First-principles data

Compound, Space group, Case, Theory, Remark, Result, experiment
SnRuSr2O6, C2/m, -, DFT-LDA, -, magnetic moment 0.20 μB/atom, -
AlGa3In2N6, Cm, "(100) in-plane biaxial strain of +2.4%, no out-of-plane cell relaxation", DFT (PBE), -, CBM effective mass 0.10 m0, -
ordered Hf0.375Ti0.625N, Pmmm, -, DFT (PBE), -, mean atomic volume 10.5 Å³/atom, -
Zn2PI, P3m1, -, PBE0, -, computed electronic band gap 2.28 eV, -
B2 nickel monoaluminide, -, +1.6% (110) biaxial strain, r2SCAN meta-GGA, -, mean atomic volume 12.0 Å³/atom, unstrained NiAl (Pm-3m): volume 11.96 Å³/atom (diffraction)
La5Si3, I4/mcm, sheared by +3.6% between the [100] and [001] axes, DFT (PBEsol), -, D(E) averaged from about 0.4 eV below to about 0.4 eV above E_F 0.951 states/eV per atom; energy relative to the unstrained structure 3.301 meV/atom; shear stress σ_s 1.121 GPa, -
Y2Ni2SiTe, R3m, "-3% biaxial strain in the (0001) plane, other dimensions held", AM05, -, computed electronic band gap 0.40 eV, -
reidite (zirconium(IV) silicate), -, "(100) in-plane biaxial strain of +2%, no out-of-plane cell relaxation", DFT (PBEsol), -, average nearest-neighbor distance 1.753 angstrom; distance from oxygen to the closest atom in its first coordination shell 1.672 angstrom; maximum first-shell bond length around oxygen 1.674 angstrom, -
NiCo6Rh, Pm, -, PET-OMat-S (machine-learned potential), without LO-TO splitting, highest Γ-point phonon frequency 273 cm⁻¹, -
ZnPtNbY, Pm, -, DFT (PBE), -, D(E) averaged from about 0.2 eV below to about 0.2 eV above E_F 0.896 states/eV per atom; mean carrier speed at the Fermi energy 2.486 10⁵ m/s, -
Ti4MoZr3Si8, Pmm2, -, MACE-MPA-0 (machine-learned potential), -, lowest zone-center optical phonon frequency (negative if imaginary) -67.58 cm⁻¹, -
InLaN2, P4/mmm, -, r2SCAN meta-GGA, -, a 3.587 angstrom; c-axis lattice parameter 4.978 angstrom; theoretical density 7.304 g/cm³; average nearest-neighbor distance 2.489 angstrom, -
BaSrTi2O6, Pm, -1.5% uniaxial strain along [100], rigid-ion Morse (force field), doubtful, energy relative to the unstrained structure 1.331 meV/atom; longitudinal stress in uniaxial tension (+) or compression (−) -2.336 GPa, -
YScO3, R-3c, -, MACE-MPA-0 (machine-learned potential), -, mean atomic volume 14.6 Å³/atom, -
HfZr3S8, P-43m, -, HSE06@PBE, -, computed electronic band gap 2.09 eV, -
NbNO, I41md, -, DFT (PBE), -, CBM effective mass 0.40 m0, -
PbNi2O3, Cmmm, at 4 GPa, r2SCAN meta-GGA, -, maximum first-shell bond length around nickel 1.883 angstrom; volumetric change -3.956 %, -
GaAl5P6, Cm, +2% biaxial strain in the (100) plane, GFN1-xTB (tight binding), -, energy relative to the unstrained structure 5.227 meV/atom; half-trace of the in-plane stress tensor (compression negative) 1.896 GPa, -
ordered Sn0.75Ge0.25O2, Pmmm, -, DFT (PBE), -, mean atomic volume 11.9 Å³/atom, -
rock-salt yttrium monosulphide, Fm-3m, -, DFT (PBE), -, "D(E) averaged from about 0.2 eV below to about 0.2 eV above E_F 0.439 states/eV per atom; mean carrier speed at the Fermi energy 8.976 10⁵ m/s; orientationally averaged unscreened plasma frequency 6.946 eV; product of resistivity and electron mean free path, averaged over directions 9.724 10⁻¹⁶ Ω m²", -
lanthanum titanium trioxide, I4/mcm, -, DFT (PBE), -, theoretical density 6.297 g/cm³; average nearest-neighbor distance 2.113 angstrom; a 5.553 angstrom; c-axis lattice parameter 8.032 angstrom; mean Ti-site bond distance (CN = 6) 2.006 angstrom, -
ordered Sn0.5Ge2.5N4, R-3m, -1.6% (11-20) biaxial strain, r2SCAN meta-GGA, -, energy relative to the unstrained structure 10.11 meV/atom; half-trace of the in-plane stress tensor (compression negative) -9.171 GPa, -
TiTaS4, P-6m2, -, rev-vdW-DF2, doubtful: it includes the strain energy of another functional's geometry, formation enthalpy -1.27 eV atom⁻¹, -
Zr2AlLuO7, Imma, -, r2SCAN meta-GGA, -, formation enthalpy -3.24 eV atom⁻¹, -
CdMnSeTe, Cm, -1% biaxial strain in the (001) plane, DFT (PBEsol), -, magnetic moment 1.25 μB/atom, -
Ni3CoSi8, C2/m, -2% (100) biaxial strain, r2SCAN meta-GGA, -, D(E) averaged from about 0.4 eV below to about 0.4 eV above E_F 0.153 states/eV per atom, -
In6Cu4K, P-6m2, with the lattice vectors of KAu4In6, r2SCAN meta-GGA, -, average nearest-neighbor distance 2.852 angstrom; average distance from the Cu site to its first coordination shell 2.834 angstrom, -
Al4P2AsSb, Pmm2, "ε_[100] = +1.5%, uniaxial", GFN1-xTB (tight binding), -, energy relative to the unstrained structure 1.341 meV/atom; longitudinal stress in uniaxial tension (+) or compression (−) 1.262 GPa, -
Ga3PAs2, P3m1, -, GFN1-xTB (tight binding), -, mean atomic volume 23.5 Å³/atom, -
SnMgO2, -, "sheet, -3% uniaxial strain along a shortest lattice vector", r2SCAN meta-GGA, -, computed electronic band gap 2.65 eV, -
Hg2Cd2SeTe3, Pmm2, -, Stillinger-Weber (force field), -, G_VRH 18.43 GPa; Hill-averaged Young's modulus 48.60 GPa, -
IrCo2RuSi4, Pm, -, MACE-MPA-0 (machine-learned potential), -, G_VRH 94.77 GPa; Hill-averaged Young's modulus 243.1 GPa, -